Simulation summary

| crystal | space group | system | functional | remark | highest-frequency Γ mode without LO–TO splitting [1/cm] | experimental value |
|---|---|---|---|---|---|---|
| Ba3TaHf2O9 | P4/mmm, no. 123 | - | SevenNet-0 (machine-learned potential) | without LO-TO splitting | 596 | - |
| TiSe2 | P63/mmc, no. 194 | - | rVV10 | without LO-TO splitting | 291 | - |
| calcite-type ZnCO3 | - | -0.8% biaxial strain parallel to (0001) | GGA-PBEsol | without LO-TO splitting | 1408 | unstrained ZnCO3 (R-3c): highest zone-centre phonon = 1408 cm⁻¹ (powder, Raman) |
| CuMnTe2 | R-3m | - | SevenNet-0 (machine-learned potential) | without LO-TO splitting | 170 | - |
| calcite-type InBO3 | R-3c | - | GGA-PBEsol | without LO-TO splitting | 1222 | - |
| 1T-PtS2 | - | - | GFN1-xTB (tight binding) | without LO-TO splitting | 256 | PtS2 (P-3m1): highest zone-centre phonon = 343 cm⁻¹ (film, Raman) |
| Th3Ge2 | P4/mbm, no. 127 | -1.5% biaxial strain parallel to (001) | r²SCAN | without LO-TO splitting | 188 | - |
| NbTaAl6 | Cmmm | - | GGA-PBEsol | without LO-TO splitting | 397 | - |
| InGa5As3Sb3 | Cm, no. 8 | - | SevenNet-0 (machine-learned potential) | without LO-TO splitting | 204 | - |
| InOBr | Pmmn, no. 59 | [010] axis strained uniaxially by +4.5% | vdW-DF-cx | without LO-TO splitting | 532 | - |
| In2PSb | P3m1, no. 156 | - | GGA-PBEsol | without LO-TO splitting | 292 | - |
| Cd2HgTe3 | I-4m2, no. 119 | -2.4% biaxial strain parallel to (001) | r²SCAN | without LO-TO splitting | 154 | - |
| Pt2CuAl2 | P3m1, no. 156 | - | EAM (force field) | without LO-TO splitting | 326 | - |
| rutile TiO2 | P42/mnm | -3% biaxial strain in the (001) plane | Buckingham (force field) | without LO-TO splitting | 965 | unstrained TiO2 (rutile, P42/mnm): highest zone-centre phonon = 826 cm⁻¹ (B2g, highest Raman-active mode) |
| Ga2AlSb3 | Imm2, no. 44 | under 1.5 GPa | GGA-PBE | without LO-TO splitting | 314 | - |
| TaS2 | - | nanosheet, in-plane strain: +1%, biaxial | GGA-PBE | without LO-TO splitting | 382 | - |
| Pb2HfSnO6 | P4/mmm, no. 123 | - | MACE-MPA-0 (machine-learned potential) | without LO-TO splitting | 716 | - |
| V3NbC3Si | Immm, no. 71 | - | PET-OMAD-S (machine-learned potential) | without LO-TO splitting | 680 | - |
| HgZnSeTe | R3m, no. 160 | at the lattice parameters of CdZnSeTe | DFT-LDA | without LO-TO splitting | 220 | - |
| MgCdW2O6 | Pmn21 | - | PET-OMAD-S (machine-learned potential) | without LO-TO splitting | 719 | - |
| TaMo7 | C2/m, no. 12 | - | MACE-MPA-0 (machine-learned potential) | without LO-TO splitting | 244 | - |
| NaInO | F-43m, no. 216 | - | GGA-PBE | without LO-TO splitting | 181 | - |
| LaIn3 | Pm-3m, no. 221 | at the lattice parameters of LuIn3 | PET-OMat-S (machine-learned potential) | without LO-TO splitting | 166 | - |
| Hg2Zn2S3Se | P3m1, no. 156 | - | PET-OMat-S (machine-learned potential) | without LO-TO splitting | 312 | - |
| CSi3 | Pm | - | GGA-PBEsol | without LO-TO splitting | 764 | - |
| cubic perovskite CsCaCl3 | Pm-3m, no. 221 | - | PET-MAD-S 1.6+D3(BJ) (machine-learned potential) | without LO-TO splitting | 284 | - |
| CaB6 | Pm-3m, no. 221 | - | GGA-PBEsol | without LO-TO splitting | 1302 | highest zone-centre phonon = 1279 cm⁻¹ (powder, Raman at ambient pressure) |
| α′-Ag3In | Pm-3m, no. 221 | [001] axis strained uniaxially by +3% | rVV10 | doubtful: the k-mesh, or the interpolation on it, may be too coarse; without LO-TO splitting | 143 | - |
| TaNbV2O10 | Pm, no. 6 | - | MACE-MPA-0 (machine-learned potential) | without LO-TO splitting | 914 | - |
| Na4BaS2Cl2 | P4/mmm, no. 123 | - | PET-MAD-S 1.6 (machine-learned potential) | without LO-TO splitting | 320 | - |
| Hg3ZnTe4 | P-4m2, no. 115 | - | PET-OMAD-S (machine-learned potential) | without LO-TO splitting | 172 | - |
| Hg3Zn2S3Se2 | R3m, no. 160 | - | Stillinger-Weber (force field) | without LO-TO splitting | 407 | - |